r2SCAN+D4 gives LiNb2Se4 (Pnnm, #58) a heat of formation of -1.17 eV per atom.
DFT-r2SCAN predicts that RhPb2 (Fm-3m, #225) has a heat of formation of -0.10 eV per atom.
DFT-r2SCAN predicts that RbPd4Si4 (I4/m) has a heat of formation of -0.50 eV per atom.
DFT-r2SCAN gives K4Li5Au (I4/mmm) (no spin) a heat of formation of -0.10 eV per atom.
DFT-r2SCAN predicts that BiN (Fm-3m) has a heat of formation of 0.82 eV per atom.
DFT-r2SCAN predicts that TeSeO4 (P-4) has a heat of formation of -0.88 eV per atom.
DFT-r2SCAN predicts that Ca2AuSiI (R3m, #160) has a heat of formation of -1.11 eV per atom.
r2SCAN+rVV10 predicts that ordered PbMg0.5Zn0.5Te2 (P3m1, #156) has a heat of formation of -0.57 eV per atom.
DFT-r2SCAN gives NaScAs2O7 (C2) a heat of formation of -2.12 eV per atom.
rev-vdW-DF2 gives ordered LuOI0.5Cl0.5 (P4/nmm, #129) a heat of formation of -2.96 eV per atom.
DFT (LDA) gives KBOS (P-6) a heat of formation of -1.72 eV per atom.
HSE06+D3 predicts that PbIF (lead fluoride iodide) (P4/nmm, #129) has a heat of formation of -1.55 eV per atom.
r2SCAN+rVV10 gives PbHfS3 (R3c, #161) a heat of formation of -1.30 eV per atom.
DFT-r2SCAN gives PdPtGa4 (P4/mmm, #123) a heat of formation of -0.53 eV per atom.
DFT-r2SCAN predicts that Ca2PbN (Cmcm, #63) has a heat of formation of -0.86 eV per atom.
r2SCAN+rVV10 predicts that SrCd2Al2 (I4/mmm) has a heat of formation of -0.23 eV per atom.
DFT-r2SCAN gives Li2MgGeO4 (lithium magnesium germanate) (Pmn2_1, #31) a heat of formation of -2.36 eV per atom.
DFT-r2SCAN gives TiNbS2 (P-6m2, #187) a heat of formation of -1.37 eV per atom.
r2SCAN+rVV10 predicts that KHgBi (P4/nmm) has a heat of formation of -0.32 eV per atom.
Experimentally, CsBF4 (Pnma) has a formation enthalpy of -1888 kJ/mol (298.15 K, National Bureau of Standards critical evaluation of thermochemical measurements). DFT-r2SCAN gives CsBF4 (P4/n) a heat of formation of -3.25 eV per atom.
DFT-r2SCAN predicts that NaTi2CO2 (P-3m1) has a heat of formation of -2.20 eV per atom.
DFT-r2SCAN predicts that KFeSe2 (I-4m2) has a heat of formation of -0.85 eV per atom.
r2SCAN+rVV10 predicts that K2SrAu3Sb3 (P6_3/mcm, #193) has a heat of formation of -0.60 eV per atom.
DFT-r2SCAN predicts that Zn2Pt3O8 (P-1, #2) has a heat of formation of -0.92 eV per atom.
DFT-r2SCAN predicts that Th2ZnSi3 (P-6m2) has a heat of formation of -0.66 eV per atom.
DFT-r2SCAN gives Ba4GeNI (I4mm, #107) a heat of formation of -0.93 eV per atom.
r2SCAN+rVV10 predicts that RaB2S4 (P4/n, #85) has a heat of formation of -1.10 eV per atom.
DFT-r2SCAN gives NaAlSi2S6 (Cc) a heat of formation of -1.03 eV per atom.
r2SCAN+rVV10 predicts that B2 YbAu has a heat of formation of -0.92 eV per atom.
r2SCAN+rVV10 predicts that Na3NbO4 (trisodium niobate) (C2/m, #12) has a heat of formation of -2.42 eV per atom.
r2SCAN+rVV10 gives KNbB2O6 (Pmn2_1, #31) a heat of formation of -2.72 eV per atom.
r2SCAN+rVV10 gives PbBi2Se4 (Pnma, #62) a heat of formation of -0.49 eV per atom.